Relaxed structures from a DFT study of interstitial Ta in BeO (P63mc)

They can include metastable forms and reference structures, such as a clean host or a free molecule. Learned potentials proposed many of the starting structures, and made any amorphous part.

A periodic cell (Be52O52Ta, charge -1), relaxed in r2SCAN with forces of up to 0.24 eV/Å left:
105
Lattice="6.7271 6.991 0 -2.6908 9.3213 0 4.0363 2.3303 8.741" pbc="T T T"
Be 4.182 8.702 0.019
Be 1.348 13.235 0.003
Be 0.127 4.255 1.454
Be 5.978 9.538 1.499
O 5.341 6.156 1.647
O -0.057 10.896 1.649
O 2.628 10.896 1.646
O 4.011 13.24 1.645
O 4.064 3.89 1.661
O 1.621 4.141 1.706
O 0.022 6.173 1.738
O 2.756 6.332 1.66
O 6.679 8.215 1.696
O -1.32 8.488 1.652
O 1.344 8.568 1.662
O 4.058 8.6 1.723
O 5.225 10.995 1.877
Be 2.698 3.124 2.194
Be 4.027 5.427 2.176
Be 5.325 7.627 2.243
Be 0.01 7.774 2.183
Be 2.703 7.838 2.193
Be -1.349 10.052 2.205
Be 1.296 10.125 2.172
Be 2.683 12.444 2.173
Be 4.031 14.767 2.166
Be 1.506 5.596 2.285
Be 3.918 10.16 2.276
Be 5.281 12.532 2.296
O 2.67 3.098 3.813
O 4.022 5.447 3.842
O -0.01 7.797 3.825
O 5.355 7.781 3.835
O 8.067 7.766 3.836
O 1.327 10.123 3.819
O 2.695 12.43 3.812
O 4.035 14.771 3.805
O 1.357 5.502 3.886
O 2.678 7.797 3.853
O 3.99 10.118 3.888
O 6.702 10.133 3.905
O 5.351 12.488 3.894
Be 4.015 3.841 4.298
Be 1.301 3.88 4.334
Be 5.415 6.249 4.316
Be 6.729 8.614 4.335
Be 2.689 6.253 4.392
Be 1.317 8.579 4.351
Be 4.03 8.571 4.381
Be -0.026 10.879 4.356
Be 2.667 10.889 4.399
Be 5.394 10.884 4.381
Be 4.004 13.233 4.397
Be 6.702 13.252 4.378
Be 5.368 15.556 4.369
O 4.02 3.802 5.88
O 5.452 6.276 5.891
O 9.396 8.537 5.983
O 1.297 8.584 5.968
O 4.043 8.568 6.002
O 6.75 8.586 5.992
O 2.676 10.87 6.032
O 5.365 10.908 6.046
O 8.069 10.903 5.993
O 3.988 13.233 6.03
O 6.668 13.256 5.989
O 5.368 15.554 6.008
O 2.705 6.234 6.053
Be 4.174 5.364 6.235
Be 2.665 3.094 6.495
Be 5.423 7.816 6.502
Be 8.057 7.788 6.541
Be 2.652 7.893 6.505
Be 7.955 12.432 6.5
Be 1.315 10.125 6.557
Be 4.044 10.107 6.595
Be 6.733 10.132 6.567
Be 2.664 12.416 6.568
Be 5.334 12.45 6.567
Be 4.033 14.787 6.564
Be 6.7 14.793 6.551
O 4.503 5.165 7.718
O 5.515 7.852 8.109
O 2.552 8.065 8.076
O 9.398 10.014 8.112
O 7.76 12.441 8.08
O 6.792 5.465 8.218
O 8.071 7.779 8.197
O 4.064 10.084 8.222
O 6.747 10.145 8.21
O 2.697 12.345 8.213
O 5.292 12.452 8.208
O 6.691 14.802 8.197
O 8.026 17.14 8.202
Ta 3.043 6.031 8.442
Be 4.007 3.753 8.726
Be 5.491 6.331 8.722
Be 4.024 8.341 8.739
Be 9.389 8.544 8.712
Be 6.77 8.634 8.707
Be 2.718 10.823 8.735
Be 5.384 10.877 8.722
Be 3.978 13.216 8.734
Be 6.61 13.244 8.72
Be 8.004 15.612 8.722

A periodic cell (Be52O52Ta, charge -1, net moment 2 μB), relaxed in r2SCAN with forces of up to 0.49 eV/Å left:
105
Lattice="6.7271 6.991 0 -2.6908 9.3213 0 4.0363 2.3303 8.741" pbc="T T T"
Be 1.35 13.228 0.005
Be 0.075 4.367 1.423
Be 5.875 9.547 1.476
O -0.047 10.888 1.648
O 2.625 10.898 1.65
O 4.006 13.243 1.649
O 4.054 3.893 1.663
O 1.551 4.081 1.705
O 0.022 6.139 1.719
O 5.355 6.169 1.652
O 2.759 6.31 1.662
O 6.699 8.292 1.691
O -1.317 8.49 1.653
O 1.358 8.557 1.66
O 4.093 8.611 1.705
O 5.222 10.999 1.889
Be 2.681 3.117 2.185
Be 4.038 5.428 2.184
Be 5.366 7.638 2.244
Be 0.017 7.768 2.183
Be 2.717 7.827 2.197
Be -1.35 10.068 2.196
Be 1.294 10.12 2.176
Be 2.672 12.447 2.18
Be 4.038 14.773 2.173
Be 1.521 5.551 2.291
Be 3.905 10.169 2.287
Be 5.261 12.537 2.315
O 2.674 3.096 3.812
O 4.028 5.446 3.841
O -0.002 7.787 3.819
O 2.691 7.792 3.849
O 5.364 7.778 3.834
O 8.071 7.763 3.833
O 1.331 10.119 3.82
O 2.696 12.431 3.816
O 4.039 14.769 3.809
O 1.365 5.492 3.887
O 3.988 10.118 3.889
O 6.698 10.128 3.923
O 5.354 12.489 3.902
Be 4.014 3.847 4.307
Be 1.301 3.869 4.332
Be 5.413 6.243 4.326
Be 1.325 8.575 4.349
Be 6.734 8.609 4.338
Be 2.7 6.246 4.404
Be 4.041 8.57 4.378
Be -0.023 10.878 4.356
Be 2.665 10.891 4.404
Be 5.397 10.881 4.388
Be 4.004 13.234 4.408
Be 6.712 13.246 4.383
Be 5.374 15.554 4.369
O 4.023 3.806 5.892
O 5.454 6.269 5.902
O 9.403 8.536 5.983
O 1.307 8.581 5.966
O 4.059 8.578 5.993
O 6.753 8.571 5.995
O 2.681 10.869 6.034
O 8.07 10.886 5.988
O 3.994 13.23 6.033
O 6.678 13.251 5.992
O 5.38 15.548 6.008
O 2.702 6.238 6.061
O 5.369 10.908 6.052
Be 4.188 5.355 6.307
Be 2.671 3.099 6.5
Be 5.422 7.802 6.505
Be 8.066 7.781 6.542
Be 2.681 7.907 6.499
Be 7.961 12.399 6.504
Be 6.713 14.786 6.55
Be 1.32 10.125 6.558
Be 4.05 10.115 6.589
Be 6.733 10.114 6.555
Be 2.667 12.418 6.579
Be 5.34 12.451 6.572
Be 4.041 14.784 6.574
O 4.539 5.15 7.775
O 5.514 7.848 8.113
O 2.588 8.15 8.071
O 9.391 10.012 8.115
O 7.709 12.373 8.087
O 6.813 5.458 8.215
O 8.085 7.769 8.2
O 4.084 10.094 8.228
O 6.75 10.111 8.214
O 2.702 12.336 8.212
O 5.285 12.448 8.213
O 6.718 14.79 8.203
O 8.024 17.153 8.203
Ta 2.907 6.117 8.391
Be 3.987 3.866 8.658
Be 5.383 6.278 8.652
Be 4.062 8.431 8.694
Be 6.777 8.597 8.712
Be 9.397 8.552 8.717
Be 2.714 10.837 8.735
Be 5.398 10.882 8.722
Be 8.164 10.957 8.718
Be 3.971 13.216 8.729
Be 6.593 13.234 8.728
Be 8.01 15.637 8.729

A periodic cell (Be52O52Ta, charge -3), relaxed in r2SCAN with forces of up to 0.56 eV/Å left:
105
Lattice="6.7271 6.991 0 -2.6908 9.3213 0 4.0363 2.3303 8.741" pbc="T T T"
Be 0.034 5.791 0.016
Be 4.4 8.793 0.02
Be 1.323 13.231 0.007
Be 0.219 4.142 1.395
Be 5.966 9.47 1.427
O 2.653 10.893 1.647
O 4.039 13.223 1.646
O 4.07 3.88 1.667
O 5.343 6.146 1.658
O 2.749 6.317 1.661
O -1.321 8.495 1.659
O 1.353 8.581 1.659
O 4.059 8.57 1.746
O -0.05 10.893 1.659
O 0.053 6.226 1.76
O 6.679 8.235 1.828
O 1.594 4.117 1.908
O 5.287 10.948 1.958
Be 2.692 3.118 2.21
Be 4.013 5.423 2.174
Be 0.019 7.782 2.17
Be 2.705 7.83 2.175
Be -1.356 10.059 2.209
Be 1.308 10.125 2.166
Be 2.703 12.439 2.168
Be 4.044 14.763 2.164
Be 1.48 5.593 2.313
Be 5.332 7.625 2.271
Be 3.961 10.138 2.269
Be 5.357 12.5 2.268
O 2.692 3.07 3.837
O 4.013 5.444 3.839
O -0.01 7.811 3.833
O 1.34 10.121 3.817
O 2.706 12.432 3.807
O 4.034 14.772 3.807
O 1.352 5.528 3.93
O 2.674 7.8 3.853
O 5.338 7.772 3.865
O 8.083 7.755 3.854
O 3.985 10.12 3.895
O 5.36 12.5 3.897
O 6.705 10.127 3.961
Be 4.016 3.837 4.298
Be 1.303 3.881 4.322
Be 5.402 6.244 4.324
Be 6.734 8.612 4.333
Be 2.681 6.264 4.414
Be 1.322 8.579 4.357
Be 4.024 8.579 4.382
Be -0.015 10.865 4.364
Be 2.672 10.892 4.403
Be 5.402 10.888 4.382
Be 4.014 13.232 4.394
Be 6.704 13.264 4.392
Be 5.372 15.556 4.378
O 4.002 3.793 5.86
O 5.445 6.285 5.885
O 9.399 8.515 5.978
O 1.301 8.584 5.967
O 4.052 8.598 5.988
O 6.762 8.579 5.981
O 2.665 10.883 6.029
O 5.36 10.929 6.042
O 8.07 10.895 5.979
O 3.98 13.237 6.026
O 6.663 13.268 5.994
O 5.363 15.547 6.015
O 2.69 6.257 6.051
Be 4.123 5.382 6.265
Be 2.648 3.087 6.477
Be 5.418 7.836 6.488
Be 8.054 7.784 6.549
Be 2.7 7.895 6.532
Be 7.979 12.405 6.527
Be 1.321 10.12 6.566
Be 4.043 10.131 6.617
Be 6.73 10.134 6.577
Be 2.645 12.438 6.588
Be 5.335 12.461 6.579
Be 4.013 14.784 6.575
Be 6.708 14.79 6.556
O 4.535 5.11 7.663
O 5.569 7.879 8.062
O 2.568 8.164 8.053
O 9.383 9.942 8.061
O 7.679 12.393 8.052
O 6.78 5.474 8.219
O 8.082 7.763 8.202
O 6.704 10.119 8.185
O 4.06 10.167 8.203
O 2.674 12.351 8.225
O 5.265 12.482 8.214
O 6.699 14.804 8.204
O 8.019 17.149 8.207
Be 5.267 6.301 8.425
Be 3.909 3.929 8.506
Ta 2.921 6.123 8.518
Be 9.391 8.538 8.715
Be 6.773 8.639 8.697
Be 2.721 10.845 8.732
Be 5.386 10.877 8.699
Be 3.937 13.233 8.737
Be 6.595 13.231 8.715
Be 8.018 15.635 8.721

A periodic cell (Be52O52Ta, charge -3, net moment 2 μB), relaxed in r2SCAN with forces of up to 0.50 eV/Å left:
105
Lattice="6.7271 6.991 0 -2.6908 9.3213 0 4.0363 2.3303 8.741" pbc="T T T"
Be 0.023 5.826 0.098
Be 4.346 8.748 0.057
Be 0.203 4.084 1.494
Be 5.936 9.438 1.488
O 5.339 6.138 1.647
O 1.39 13.189 1.649
O 2.74 6.3 1.652
O -1.32 8.514 1.652
O 1.357 8.592 1.659
O -0.049 10.894 1.657
O 2.651 10.885 1.669
O 4.051 13.241 1.668
O 0.071 6.276 1.769
O 6.676 8.215 1.829
O 4.036 8.529 1.768
O 1.614 4.104 1.882
O 5.337 10.909 2.082
Be 2.719 3.109 2.209
Be 4.015 5.409 2.159
Be 0.021 7.813 2.17
Be 2.686 7.812 2.179
Be -1.351 10.06 2.215
Be 1.313 10.128 2.166
Be 2.721 12.436 2.163
Be 4.049 14.77 2.156
Be 1.478 5.591 2.301
Be 5.324 7.596 2.275
Be 3.951 10.13 2.271
Be 5.363 12.508 2.255
O 2.707 3.069 3.833
O 4.016 5.439 3.824
O -0.012 7.823 3.83
O 2.666 7.793 3.848
O 1.337 10.123 3.821
O 2.712 12.434 3.811
O 4.037 14.779 3.806
O 1.347 5.512 3.912
O 5.345 7.764 3.862
O 8.087 7.761 3.86
O 3.976 10.114 3.902
O 5.366 12.51 3.897
O 6.72 10.11 3.973
Be 4.029 3.84 4.298
Be 1.316 3.862 4.32
Be 5.404 6.237 4.319
Be 1.318 8.585 4.348
Be 6.738 8.601 4.346
Be 2.676 6.259 4.387
Be 4.03 8.577 4.366
Be -0.008 10.865 4.37
Be 2.672 10.891 4.404
Be 5.408 10.888 4.375
Be 4.023 13.235 4.39
Be 6.7 13.271 4.372
Be 5.37 15.559 4.374
O 4.015 3.807 5.869
O 5.44 6.277 5.88
O 2.68 6.264 6.014
O 9.404 8.517 5.989
O 1.301 8.592 5.954
O 4.076 8.599 5.957
O 6.757 8.566 5.997
O 2.667 10.889 6.032
O 5.372 10.936 6.039
O 8.089 10.873 5.95
O 3.987 13.24 6.026
O 6.669 13.275 5.969
O 5.356 15.551 6.009
Be 4.098 5.406 6.236
Be 7.969 12.403 6.446
Be 2.66 3.083 6.474
Be 5.413 7.827 6.482
Be 2.699 7.912 6.46
Be 6.705 14.795 6.536
Be 8.055 7.781 6.551
Be 1.33 10.115 6.582
Be 4.049 10.138 6.619
Be 6.733 10.133 6.576
Be 2.654 12.443 6.576
Be 5.351 12.469 6.587
Be 4.008 14.787 6.566
O 4.376 5.24 7.667
O 7.692 12.27 7.946
O 2.698 8.215 7.955
O 5.479 7.82 8.076
O 9.393 9.994 8.069
O 6.732 5.474 8.213
O 8.062 7.768 8.198
O 6.675 10.076 8.186
O 4.059 10.241 8.197
O 2.651 12.423 8.214
O 5.303 12.51 8.22
O 6.689 14.813 8.158
O 8.027 17.135 8.214
Be 3.918 3.982 8.547
Be 5.243 6.261 8.526
Be 9.398 8.54 8.705
Be 6.729 8.603 8.693
Be 2.707 10.88 8.722
Be 5.39 10.906 8.698
Be 3.965 13.237 8.734
Be 6.736 13.245 8.708
Ta 9.506 13.177 8.707
Be 8.092 15.511 8.716
Be 5.357 15.55 8.728

A periodic cell (Be112O112Ta, charge +3, net moment 2 μB), relaxed in r2SCAN with forces of up to 0.20 eV/Å left:
225
Lattice="-1.3454 11.6517 -4.3705 -9.4179 6.991 4.3705 9.4179 -2.3303 8.741" pbc="T T T"
O -1.35 8.545 -2.725
O -2.698 10.871 -2.72
O -0.013 10.877 -2.731
O -4.034 13.209 -2.702
Be -1.351 10.092 -2.192
Be -2.681 12.421 -2.167
O 1.295 10.091 -0.577
O -0.007 3.102 -0.534
O -1.349 5.442 -0.527
O -2.694 7.766 -0.533
O -0.012 7.766 -0.536
O -4.037 10.09 -0.518
O -1.369 10.094 -0.545
O -5.383 12.425 -0.524
O -2.695 12.424 -0.531
O -6.725 14.767 -0.512
Be 1.318 8.532 -0.066
Be 0.025 1.561 0.015
Be -1.326 3.902 0.018
Be -2.689 6.224 0.006
Be -0.008 6.209 -0.004
Be -4.035 8.538 0.014
Be -1.361 8.543 -0.007
Be -5.381 10.869 0.018
Be -2.705 10.873 0.009
Be -0.066 10.889 -0.036
Be -6.726 13.203 0.011
Be -4.037 13.2 0.004
Be -8.079 15.542 -0.002
O 4.036 8.177 1.511
O 2.371 11.062 1.511
O 1.326 3.861 1.648
O 2.653 6.121 1.635
O 1.36 8.554 1.632
O -0.099 10.891 1.634
O -6.726 13.2 1.647
O -4.04 13.198 1.644
O -1.365 13.218 1.649
O -8.083 15.537 1.64
O -0.008 1.548 1.653
O -4.04 3.888 1.66
O -1.351 3.883 1.657
O -5.379 6.213 1.655
O -2.694 6.212 1.657
O -0.006 6.212 1.654
O -6.701 8.542 1.655
O -4.032 8.538 1.658
O -1.35 8.541 1.652
O -8.059 10.88 1.653
O -5.384 10.872 1.655
O -2.715 10.871 1.653
O -9.408 13.226 1.65
O -5.382 15.542 1.68
Ta 4.05 10.103 1.766
Be 2.632 7.6 2.081
Be 1.171 10.133 2.081
Be -6.753 14.742 2.144
Be -4.012 14.739 2.149
Be -8.103 17.082 2.141
Be 1.339 0.778 2.175
Be -2.691 3.12 2.207
Be -0.009 3.096 2.188
Be 2.68 3.101 2.174
Be -4.038 5.448 2.194
Be -1.359 5.433 2.187
Be 1.309 5.386 2.18
Be 4.044 5.385 2.173
Be -0.041 7.745 2.173
Be -5.371 7.766 2.19
Be -2.702 7.761 2.186
Be -6.718 10.096 2.19
Be -4.05 10.093 2.187
Be -1.405 10.092 2.182
Be -8.074 12.427 2.179
Be -5.381 12.419 2.179
Be -2.7 12.422 2.178
Be -0.04 12.463 2.174
Be -9.427 14.764 2.176
Be 2.702 9.329 3.499
O 1.337 0.783 3.832
O 4.022 0.83 3.791
O -2.698 3.107 3.847
O -0.006 3.109 3.835
O 2.681 3.129 3.828
O 5.385 3.114 3.837
O -6.724 5.442 3.84
O -1.355 5.435 3.841
O 4.034 5.447 3.83
O 1.341 5.45 3.836
O 5.41 7.741 3.829
O -8.069 7.767 3.838
O -5.382 7.763 3.843
O -2.696 7.761 3.841
O -0.027 7.752 3.834
O 2.693 7.829 3.832
O -6.73 10.094 3.837
O -4.035 10.092 3.836
O -1.334 10.088 3.837
O 1.399 10.072 3.832
O -8.091 12.412 3.828
O -5.38 12.418 3.835
O -2.675 12.409 3.829
O 0.01 12.423 3.831
O -6.762 14.722 3.795
O -3.998 14.722 3.793
O -4.038 5.437 3.852
O 3.999 10.078 3.97
Be 3.876 -0.672 4.213
Be -5.374 15.345 4.214
Be 5.381 1.576 4.348
Be -6.749 13.141 4.335
Be -0.015 1.56 4.368
Be 2.657 1.599 4.352
Be -4.035 3.886 4.376
Be -1.349 3.878 4.364
Be 1.331 3.883 4.368
Be 4.035 3.879 4.365
Be 2.69 6.139 4.395
Be -8.067 6.219 4.365
Be -5.385 6.218 4.363
Be -2.697 6.213 4.366
Be -0.022 6.184 4.374
Be 5.407 6.166 4.384
Be -6.727 8.545 4.366
Be -4.043 8.544 4.361
Be -1.382 8.541 4.375
Be 6.771 8.536 4.386
Be -8.077 10.861 4.367
Be -5.383 10.856 4.365
Be -2.698 10.862 4.369
Be -0.065 10.912 4.395
Be -4.014 13.153 4.354
Be -1.349 13.207 4.366
Be 1.175 8.446 4.51
Be 4.211 8.432 4.535
Be 2.682 11.083 4.537
O 5.379 1.524 6.019
O 2.641 1.626 6.014
O -1.343 3.886 6.01
O 1.333 3.909 6.016
O 4.036 3.89 6.017
O 6.728 3.884 6.022
O -5.38 6.212 6.045
O -2.697 6.21 6.05
O 0 6.222 6.018
O 2.694 6.223 6.011
O 5.385 6.21 6.022
O -6.737 8.543 6.012
O -4.033 8.546 6.01
O -1.338 8.54 6.019
O -5.381 10.851 6.019
O -2.675 10.851 6.018
O 0.011 10.873 6.011
O -4 13.126 6.015
O -1.34 13.202 6.016
O 1.347 13.212 6.025
O -2.718 15.55 6.018
O 1.336 8.539 6.055
O 4.051 8.527 6.073
O 2.684 10.901 6.076
Be -0.002 3.114 6.549
Be -4.041 5.438 6.481
Be -1.328 5.424 6.529
Be -5.387 7.8 6.514
Be -2.694 7.79 6.528
Be -4.032 10.093 6.548
Be 3.954 0.919 6.559
Be 6.809 0.92 6.594
Be 5.383 3.136 6.557
Be 2.667 3.157 6.557
Be 8.095 3.15 6.564
Be 1.342 5.442 6.56
Be 4.046 5.436 6.566
Be 6.732 5.435 6.561
Be 2.693 7.748 6.602
Be 5.412 7.742 6.608
Be -0.026 7.752 6.595
Be -1.342 10.092 6.559
Be 1.331 10.108 6.601
Be 4.051 10.106 6.603
Be -2.66 12.383 6.555
Be 0.004 12.438 6.563
Be 2.689 12.472 6.609
Be -3.956 14.618 6.557
Be -1.32 14.746 6.554
O 8.074 -1.557 8.215
O 4.03 0.817 8.203
O 6.724 0.782 8.218
O 0.008 3.107 8.207
O 2.689 3.124 8.208
O 5.384 3.114 8.202
O -1.307 5.431 8.183
O 1.363 5.443 8.201
O 4.042 5.438 8.205
O -2.677 7.806 8.183
O -0.001 7.767 8.223
O 2.69 7.765 8.218
O -1.333 10.11 8.201
O 1.345 10.099 8.217
O -2.679 12.418 8.205
O 0.005 12.432 8.2
O -1.34 14.758 8.197
O -4.045 5.434 8.36
Be -2.531 6.308 8.617
Be -1.326 3.873 8.719
Be 1.35 3.895 8.743
Be 4.038 3.896 8.748
Be 0.052 6.217 8.748
Be -1.317 8.588 8.748
Be -2.68 10.874 8.742
Be 0.005 10.888 8.748
Be -1.337 13.2 8.74
Be 6.804 -0.732 8.806
Be 2.664 1.602 8.757
Be 5.397 1.6 8.762
Be 2.708 6.211 8.754
Be 1.354 8.547 8.759
O 1.348 3.883 10.391
O 0.083 6.218 10.394
O -2.377 6.396 10.36
O -1.301 8.614 10.396
Be 2.696 3.118 10.932
Be 1.398 5.437 10.934
Be 0.034 7.786 10.932
Be -1.18 5.438 10.963

A periodic cell (Be112O112Ta, charge +1, net moment 2 μB), relaxed in r2SCAN with forces of up to 0.16 eV/Å left:
225
Lattice="-1.3454 11.6517 -4.3705 -9.4179 6.991 4.3705 9.4179 -2.3303 8.741" pbc="T T T"
O -2.65 10.897 -2.766
O -1.33 8.554 -2.723
O 0.015 10.874 -2.716
O -4.022 13.204 -2.723
Be -1.328 10.107 -2.19
Be -2.674 12.435 -2.19
O -3.881 10.181 -0.653
O 0.005 3.107 -0.529
O -1.333 5.433 -0.53
O -2.632 7.785 -0.531
O 0.015 7.77 -0.527
O -1.302 10.11 -0.536
O 1.349 10.092 -0.526
O -5.345 12.45 -0.531
O -2.66 12.455 -0.536
O -6.724 14.761 -0.53
Be -4.039 8.599 -0.158
Be -5.351 10.815 -0.168
Be -0.005 1.555 0.013
Be -1.346 3.88 0.003
Be -2.674 6.213 -0.009
Be 0 6.22 0.006
Be 1.351 8.542 0.006
Be -1.322 8.557 0
Be -2.623 10.911 -0.026
Be 0.02 10.878 0.003
Be 2.682 10.869 0.006
Be -6.721 13.207 -0.007
Be -4.018 13.206 0.001
Be -8.072 15.531 0.005
Be -5.377 15.524 0.006
Be -9.416 17.856 0.014
Be 1.315 3.905 0.053
Be -5.355 9.33 1.259
O 0.009 1.564 1.654
O -4.029 3.863 1.66
O -1.349 3.886 1.652
O 1.334 3.895 1.678
O -5.37 6.186 1.651
O -2.7 6.223 1.652
O -0.004 6.215 1.657
O 2.688 6.212 1.665
O 1.347 8.541 1.658
O 4.032 8.539 1.654
O -1.35 8.552 1.658
O -8.09 10.892 1.657
O -2.66 10.886 1.663
O 0.011 10.873 1.654
O 2.691 10.869 1.652
O -9.427 13.218 1.662
O -6.722 13.187 1.656
O -4.033 13.19 1.663
O -1.343 13.196 1.65
O -8.067 15.528 1.655
O -5.383 15.524 1.656
O -4.055 8.583 1.766
O -5.359 10.827 1.766
O -6.683 8.57 1.866
Be 1.347 0.775 2.196
Be -2.681 3.097 2.194
Be -0.008 3.11 2.196
Be 2.682 3.104 2.195
Be -4.013 5.401 2.197
Be -1.347 5.434 2.183
Be 1.34 5.445 2.2
Be 4.033 5.442 2.2
Be -2.661 7.757 2.206
Be -0.002 7.769 2.178
Be 2.689 7.765 2.188
Be -1.312 10.1 2.193
Be 1.352 10.099 2.181
Be 4.033 10.096 2.182
Be -5.376 12.45 2.208
Be -2.675 12.44 2.195
Be 0.004 12.422 2.186
Be -8.088 12.459 2.199
Be -9.414 14.769 2.195
Be -6.726 14.754 2.19
Be -4.043 14.751 2.191
Be -8.072 17.079 2.201
Be -5.367 7.608 2.351
Be -6.855 10.185 2.354
Be -3.882 10.181 2.354
O 1.354 0.778 3.841
O 4.033 0.771 3.845
O -2.684 3.108 3.843
O -0.004 3.112 3.837
O 2.682 3.097 3.826
O 5.389 3.098 3.832
O -6.722 5.436 3.837
O -4.036 5.427 3.842
O -1.356 5.434 3.829
O -2.69 7.762 3.85
O -0.016 7.767 3.817
O 2.687 7.761 3.85
O 5.393 7.775 3.813
O -1.344 10.095 3.844
O 1.344 10.104 3.823
O 4.038 10.1 3.826
O -8.074 12.431 3.846
O -2.703 12.404 3.847
O -0.003 12.42 3.837
O -6.731 14.749 3.84
O -4.057 14.741 3.84
O 1.344 5.443 3.857
O 4.03 5.439 3.855
O -5.372 7.734 3.917
O -8.081 7.759 3.861
O -6.747 10.119 3.922
O -4.018 10.102 3.917
O -5.387 12.424 3.854
Be 4.035 3.85 4.332
Be 5.404 6.226 4.333
Be 1.317 8.557 4.33
Be 4.051 8.554 4.335
Be 6.747 8.554 4.347
Be 2.692 1.546 4.373
Be 5.378 1.545 4.372
Be 0.014 1.563 4.37
Be -1.347 3.883 4.373
Be 1.341 3.87 4.354
Be -5.379 6.174 4.422
Be -2.695 6.205 4.38
Be -0.023 6.221 4.352
Be 2.685 6.211 4.371
Be -6.741 8.533 4.417
Be -4.02 8.528 4.424
Be -1.347 8.544 4.379
Be -5.382 10.892 4.427
Be -2.665 10.879 4.423
Be 0.003 10.873 4.37
Be 2.69 10.866 4.367
Be 5.393 10.861 4.367
Be -6.733 13.208 4.386
Be -4.041 13.198 4.383
Be -1.363 13.169 4.376
Be 1.342 13.185 4.368
Be -5.394 15.528 4.375
Be -2.724 15.518 4.363
O 4.042 3.811 5.948
O 6.723 -0.785 6.023
O 2.692 1.539 6.025
O 5.389 1.528 6.017
O 1.332 3.846 5.994
O -1.354 3.878 6.027
O 6.725 3.883 6.027
O -5.384 6.198 6.045
O -2.714 6.21 6.022
O -0.049 6.225 5.989
O 5.427 6.226 5.961
O -6.727 8.54 6.04
O -4.039 8.539 6.046
O -1.364 8.549 6.027
O 1.286 8.578 5.95
O 4.062 8.567 5.969
O -2.685 10.877 6.044
O -0.014 10.889 6.017
O 2.689 10.868 6.024
O -4.038 13.2 6.03
O -1.348 13.204 6.022
O 1.345 13.199 6.019
O -2.689 15.534 6.012
O 2.678 6.2 6.107
O -5.382 10.879 6.052
Be 4.169 5.333 6.407
Be 2.661 7.912 6.425
Be 2.688 3.088 6.533
Be 5.401 3.063 6.547
Be 1.204 5.364 6.496
Be -0.023 7.775 6.537
Be 5.433 7.794 6.477
Be 1.321 10.127 6.548
Be -4.036 14.759 6.544
Be 4.039 0.764 6.556
Be 6.727 0.76 6.558
Be -0.019 3.079 6.554
Be 8.07 3.109 6.563
Be -4.046 5.424 6.571
Be -1.389 5.432 6.556
Be 6.763 5.441 6.552
Be -5.385 7.758 6.576
Be -2.699 7.761 6.569
Be -4.03 10.094 6.571
Be -1.347 10.101 6.569
Be 4.054 10.117 6.553
Be -2.688 12.429 6.564
Be -0.009 12.432 6.559
Be 2.693 12.419 6.562
Be -1.354 14.752 6.555
O 4.383 5.12 7.987
O 2.568 8.172 8.008
O 0.992 5.252 8.114
O 8.081 -1.553 8.194
O 6.748 0.744 8.207
O 4.036 0.764 8.21
O -0.053 3.03 8.205
O 5.444 2.995 8.207
O 2.685 3.114 8.202
O -4.063 5.427 8.214
O -1.446 5.428 8.205
O -2.701 7.763 8.213
O -0.018 7.764 8.203
O -1.353 10.102 8.216
O 1.286 10.193 8.207
O -2.683 12.428 8.201
O -0.011 12.456 8.206
O -1.338 14.762 8.194
Ta 2.796 6.218 8.394
Be 5.411 1.491 8.747
Be 4.125 3.735 8.724
Be 1.254 3.798 8.743
Be -2.74 6.209 8.748
Be -0.13 6.192 8.742
Be -1.369 8.548 8.743
Be 1.257 8.673 8.726
Be -2.695 10.876 8.742
Be -0.032 10.923 8.75
Be -1.345 13.219 8.74
O 1.35 3.888 10.389
O 0.003 6.216 10.391
O -1.351 8.543 10.395
Be 2.681 3.08 10.93
Be -1.356 5.431 10.925
Be -0.026 7.77 10.934
Be 1.311 5.419 10.972
